When AlIn5N3P3 (space group P3m1) is calculated with sX-LDA, the computed band-gap energy is 0.00 eV.
We ran SCAN on ordered ZnGe0.5Si0.5Sb2 (space group I-4) and found that its computed band-gap energy is 0.20 eV.
We ran optB86b-vdW on the barium silver platinum silicide BaAg2PtSi (space group I4mm) and found that its computed band-gap energy is 0.00 eV.
When InB3Sb4 (space group Cm) is calculated with GGA-PBEsol, the computed band-gap energy is 0.00 eV.
When the lanthanum palladium silicide LaPdSi (space group P-6m2) (+2.4% [1-100] uniaxial strain, lateral dimensions fixed) is calculated with HSE06 hybrid DFT, the computed band-gap energy is 0.00 eV.
In experiments on FeSrO3 (Pm-3m), the band gap is 0.0 eV (film, ellipsometry). We ran HSE06 hybrid DFT on cubic FeSrO3 (+1.5% uniaxial strain parallel to [001]) and found that its computed band-gap energy is 0.00 eV.
Experimentally, BiSbSe2Te (tetradymite solid solution, R-3m) at ambient pressure has a band gap of 0.3 eV (77 K, scanning tunneling spectroscopy). We ran HSE06+D3(BJ) on BiSbSe2Te (space group P21/m) (at 3 GPa) and found that its computed band-gap energy is 0.51 eV.
We ran LC-ωPBE on SnSi2Ge3 (space group Cm) (+2% (001) biaxial strain) and found that its computed band-gap energy is 4.66 eV.
We ran AM05 on Hg2Zn4Se4TeS (space group Cm) and found that its computed band-gap energy is 0.00 eV.
When the potassium lanthanum niobium oxide KLa2NbO6 (space group C2/m) (-1.5% (010) biaxial strain) is calculated with HSE06 hybrid DFT, the computed band-gap energy is 5.29 eV.
When the cesium calcium sulfide Cs2CaS2 (space group Ibam) (in the Cs2CaSe2 lattice) is calculated with GGA-PBEsol, the computed band-gap energy is 2.27 eV.
When ordered Cd0.5Hg0.5Te (space group P-4m2) (superlattice with 3/3 periodicity) is calculated with TPSSh, the computed band-gap energy is 0.52 eV.
When Al4PAs3 (space group P-4m2) (+3% biaxial strain in the (001) plane, other dimensions held) is calculated with MN15-L, the computed band-gap energy is 1.75 eV.
Measurements on AgInO2 (R-3m) find a band gap of 1.9 eV (α, delafossite). When delafossite AgInO2 (space group R-3m) is calculated with HSE06 hybrid DFT, the computed band-gap energy is 1.62 eV.
When the lanthanum zirconium niobium oxide LaZr2NbO8 (space group I-4) is calculated with r²SCANh, the computed band-gap energy is 4.92 eV.
We ran HSE06 hybrid DFT on Al4Ga4NAs7 (space group R3m) and found that its computed band-gap energy is 0.00 eV.